Simulation summary

Compound & Symmetry & Functional & Remark & Result & lab value \\
\hline
CoFeGaSi & F$\bar{4}$3m & PET-OMat-S (machine-learned potential) & - & shear modulus (Hill average) 84.15 GPa; Young's modulus (Hill average) 221.3 GPa; elastic constant C11 292.8 GPa; elastic constant C12 153.0 GPa; elastic constant C44 95.25 GPa; Poisson's ratio (Hill average) 0.315 & - \\
Ga5AlAs4Sb2 & Pmm2 & DFT (PBEsol) & - & shear modulus (Hill average) 37.32 GPa; Young's modulus (Hill average) 93.44 GPa; Poisson's ratio (Hill average) 0.252; Vickers hardness (empirical estimate) 5.636 GPa & - \\
antimony(III) telluride (Sb$_{2}$Te$_{3}$) & C2/m & r2SCAN+D3(BJ) & - & shear modulus (Hill average) 19.77 GPa; Young's modulus (Hill average) 48.66 GPa; Poisson's ratio (Hill average) 0.230 & Sb2Te3 (R-3m): shear modulus = 18 GPa (polycrystal, 300 K, resonant ultrasound), Young's modulus = 45 GPa (polycrystal, 300 K, resonant ultrasound) \\
Rb$_{6}$Se$_{5}$Te & P31m & SevenNet-0+D3(BJ) (machine-learned potential) & doubtful: it relaxed to a cell whose proportions differ from the given one's by over 8% & shear modulus (Hill average) 10.47 GPa; Young's modulus (Hill average) 26.32 GPa; highest zone-centre vibration of the computed cell 125.4 cm⁻¹; energy of mixing from RbSe and RbTe in the P-62m structure -11.87 meV/atom; Poisson's ratio (Hill average) 0.257; longitudinal speed of sound in a polycrystal 2.931 km/s & - \\
HfLi$_{2}$S$_{4}$Zn & P$\bar{4}$2m & r2SCAN meta-GGA & - & shear modulus (Hill average) 16.84 GPa; Young's modulus (Hill average) 44.84 GPa; elastic constant C11 62.54 GPa; elastic constant C12 43.13 GPa; elastic constant C13 34.20 GPa; elastic constant C33 54.65 GPa & - \\
Ba$_{2}$Bi$_{4}$Mg$_{2}$Sc & C2/m & MACE-MPA-0 (machine-learned potential) & - & shear modulus (Hill average) 16.16 GPa; Young's modulus (Hill average) 41.97 GPa; Poisson's ratio (Hill average) 0.298; longitudinal speed of sound in a polycrystal 2.913 km/s; transverse speed of sound in a polycrystal 1.562 km/s; elastic Debye temperature 161.0 K & - \\
CdKRbSi & Amm2 & DFT (PBEsol) & - & shear modulus (Hill average) 8.66 GPa; Young's modulus (Hill average) 22.20 GPa; highest zone-centre vibration of the computed cell 301.1 cm⁻¹; Poisson's ratio (Hill average) 0.282; longitudinal speed of sound in a polycrystal 2.959 km/s; transverse speed of sound in a polycrystal 1.631 km/s & - \\
BiCaCu & P6$_{3}$mc & MACE-MPA-0 (machine-learned potential) & - & shear modulus (Hill average) 27.54 GPa; Young's modulus (Hill average) 68.65 GPa; elastic constant C11 91.67 GPa; elastic constant C12 40.00 GPa; elastic constant C13 29.50 GPa; elastic constant C33 49.24 GPa & - \\
Hf2Se3 & R-3 & PET-OMat-S (machine-learned potential) & - & shear modulus (Hill average) 33.29 GPa; Young's modulus (Hill average) 85.46 GPa; elastic constant C11 100.3 GPa; elastic constant C12 37.93 GPa; elastic constant C13 55.30 GPa; elastic constant C33 95.44 GPa & - \\
AuBaGa$_{2}$ & Cmcm & PET-MAD-S 1.6 (machine-learned potential) & - & shear modulus (Hill average) 21.17 GPa; Young's modulus (Hill average) 56.11 GPa; Poisson's ratio (Hill average) 0.325; longitudinal speed of sound in a polycrystal 3.215 km/s; transverse speed of sound in a polycrystal 1.636 km/s; elastic Debye temperature 187.0 K & - \\
CdSe$_{4}$Te$_{2}$Zn$_{5}$ & P31m & SevenNet-l3i5 (machine-learned potential) & - & shear modulus (Hill average) 18.25 GPa; Young's modulus (Hill average) 48.79 GPa; elastic constant C11 74.19 GPa; elastic constant C12 40.55 GPa; elastic constant C13 31.32 GPa; elastic constant C33 94.26 GPa & - \\
GaPb$_{7}$Sn & P312 & PET-MAD-S 1.6 (machine-learned potential) & - & shear modulus (Hill average) 5.24 GPa; Young's modulus (Hill average) 15.13 GPa; highest zone-centre vibration of the computed cell 81.39 cm⁻¹; energy of mixing from Pb7Sn2 and Pb7Ga2 in the P-31m structure -1.010 meV/atom; Poisson's ratio (Hill average) 0.443; longitudinal speed of sound in a polycrystal 2.252 km/s & - \\